Simulation summary

Crystal; Symmetry; Case; measured; Theory; Remark; Calculated band gap [eV]
orthorhombic TiNb2CoIr2Al6; Cmmm; -; -; HISS; -; 0.00
AlAsO4; Cmmm; -; -; TPSSh; -; 2.79
tetragonal TiSnO4; I41/amd; -; -; DD-PBE0; -; 5.05
orthorhombic Fe5Ga; Cmmm; (001) plane strained biaxially by +0.8%; -; DFT-HSE06; -; 0.00
cinnabar (HgS); P3221; (10-10) plane strained biaxially by -3%; unstrained HgS (P3221): band gap 2.0 eV; HSE06+D3(BJ); -; 2.08
MgZrN2; I41/amd; -1% biaxial strain in the (001) plane; -; revM11; -; 6.71
tetragonal Sr2SeF2; I4/mmm; lattice fixed to that of Ba2SeF2; -; DFT-HSE06; -; 2.87
monoclinic Rb2TlInO4; P2/m; (010) plane strained biaxially by -1%; -; r2SCAN+D3(BJ)-ATM; -; 1.73
rhombohedral LaPdNiZn; R3m; -; -; DFT-PBEsol; -; 0.00
Ru6GeSi2; P-6; -; -; vdW-DF-C09; -; 0.00
Pt2S3Te; P3m1; +3% biaxial strain in the (0001) plane, other dimensions held; -; BEEF-vdW; doubtful: it relaxed to a cell whose proportions differ from the given one's by over 8%; 0.40
monoclinic MoSTe; Cm; [010] axis strained uniaxially by -3%; -; DD-r2SCANH; -; 1.22
monoclinic Ba4RhAsBrCl; P2/m; [010] axis strained uniaxially by -1%; -; DFT-HSE06; -; 1.15
orthorhombic Pb7C3; Imm2; -; -; DFT-HSE06; -; 0.00
monoclinic IrSnS; P21/c; -; -; BLYP; -; 0.55
tetragonal InHCl; I4/mmm; -; -; DFT-HSE06; -; 3.56